First-principles data

[PBE0] rhombohedral NaLa2FeO6 (R-3): calculated band gap Eg = 3.52 eV
[PET-OMAD-S (machine-learned potential)] tetragonal barium diazenide (I4/mmm): ΔEf = -0.65 eV/atom [experimental value: BaN2 (C2/c): formation enthalpy = -41 kcal/mol (298 K)]
[rev-vdW-DF2] monoclinic Sn2Ge2SeSTe2 (Pm): smallest first-neighbour distance of tin = 2.651 angstrom, d_max from Sn to its first coordination shell = 2.948 angstrom
[PET-MAD-S 1.6 (machine-learned potential)] tetragonal Ga2PSb (P-4m2), +1% biaxial strain in the (001) plane: lowest zone-center optical phonon frequency (negative if imaginary) = 79.54 cm⁻¹
[DFT (PBEsol)] InF3 (Pm-3m), -3.6% biaxial strain in the (001) plane, other dimensions held: calculated smallest direct gap = 4.881 eV [experimental value: unstrained InF3 (R-3c): band gap = 8.2 eV]
[HSE06@PBE] monoclinic WSSe (Cm), +1.6% biaxial strain in the (100) plane: calculated smallest direct gap = 1.684 eV [experimental value: WSSe (alloy, P63/mmc): optical gap = 1.77 eV (1 layer, micro-photoluminescence peak)]
[DFT (PBE)] monoclinic Ge5HfN8 (Pm): electron effective mass = 0.25 m₀
[r2SCAN meta-GGA] K2TaNbO6 (C2): average K-site bond length (4 nearest neighbors) = 2.612 angstrom
[MACE-MPA-0 (machine-learned potential)] monoclinic TaNbO4 (P2_1/c): Hill-averaged shear modulus GH = 73.91 GPa, E_Hill = 200.4 GPa, Voigt-Reuss-Hill Poisson ratio ν_VRH = 0.356, vL (polycrystal) = 6.547 km s⁻¹, speed of sound (shear waves, polycrystal) = 3.098 km s⁻¹, Debye temperature ΘD from the average sound velocity = 451.5 K
[MACE-MPA-0 (machine-learned potential)] monoclinic Pt7NiGe3Si5 (Pm), -1.2% biaxial strain in the (001) plane: volume = 15.3 Å^3/atom
[PET-OMAD-S (machine-learned potential)] K2CuAs (Cmcm), -1.5% biaxial strain in the (001) plane: lowest zone-center optical phonon frequency (negative if imaginary) = 50.99 cm⁻¹
[DFT (PBEsol)] monoclinic In4GaAlN6 (Cm), -3.6% uniaxial strain along [100]: volume = 13.5 Å^3/atom
[SCAN] monoclinic Ta4NbCr3C4 (Pm), +5.4% shear strain between [001] and [010]: calculated band gap Eg = 0.00 eV
[MACE-MPA-0+D3(BJ) (machine-learned potential)] orthorhombic SnGe2SiO8 (Pmmm) (remark: without LO-TO splitting): maximum zone-center phonon frequency (no LO-TO splitting) = 852 cm⁻¹
[DFT-LDA] orthorhombic Al2SbPO8 (P222): calculated smallest direct gap = 2.836 eV
[PBE+D4] monoclinic CaCdI4 (P2/m): Hill-averaged shear modulus GH = 8.24 GPa, E_Hill = 21.08 GPa, Voigt-Reuss-Hill Poisson ratio ν_VRH = 0.278